Simulation summary

At the optB86b-vdW, Reuss's bound, as under hydrostatic pressure level, thenardite-type cadmium orthosilicate shows a K0 of 115 GPa. Experiment gives it a bulk modulus of 119.5 GPa (thenardite structure, high-pressure structure refinement). At the revPBE+D3 level, Cu6Sn5 (space group #15) shows a K0 of 100 GPa. Measurements on it find a bulk modulus of 84.4 GPa (ultrasonic pulse-echo). According to PBEsol, Reuss's bound, as under hydrostatic pressure, chromium(III) oxide chloride (space group #59) has a K0 of 5 GPa. In the lab, it shows a bulk modulus of 29 GPa (orthorhombic FeOCl-type layered ambient phase, single crystal, single-crystal x-ray diffraction in diamond anvil cell). At the RPBE level, Ti2AlN (space group #194) shows a K0 of 148 GPa. In experiments on it, the bulk modulus is 169 GPa (powder, synchrotron X-ray diffraction in a diamond anvil cell to about 50 GPa).